VIrSi (space group F-43m) was studied in HSE06, where its calculated direct gap Eg,dir equals 2.037 eV and its harmonic average of the effective mass of holes over crystal directions equals 0.736 m0. YLaPdCu (space group F-43m) was studied in r2SCAN, where its D_calc equals 7.199 g/cm3, its average nearest-neighbour interatomic distance equals 3.100 Å, its cell parameter a equals 7.160 Å and its average nearest-neighbor distance at the 8-coordinate La site equals 3.100 Å. Within r2SCAN, Sc2SeTe (space group R-3m) is found to have a basal-plane resistivity scaling figure of merit (ρ0λ) of 16.95 10⁻¹⁶ Ω m². Within r²SCAN+SOC, HfNbV4 (space group F-43m) is found to have an average volume per atom of 15.5 Å3/atom. Within r2SCAN, MgScCuSn (space group F-43m) (with the lattice vectors of MgScPdSn) (remark: doubtful: two programs disagree under PBEsol) is found to have a dimensionless electron–phonon coupling λel-ph of 0.448. Within PBEsol, Rh2PdZn3 (space group P4/mmm) (under 8 GPa pressure) is found to have a minimum optical phonon frequency ω_min at the Γ point (imaginary modes negative) of 117.0 1/cm. Pd2Cu3In (space group P-62m) (with the lattice vectors of Au2Cu3In) was studied in LDA, where its density of states within about 0.2 eV of the Fermi energy equals 0.369 states/eV per atom. Within PET-MAD-S 1.6 (machine-learned potential), c-BP (remark: without LO-TO splitting) is found to have a highest Γ-point phonon frequency of 804 1/cm. When it is measured, the highest zone-centre phonon is 794 cm⁻¹ (zinc blende, 300 K, Raman scattering).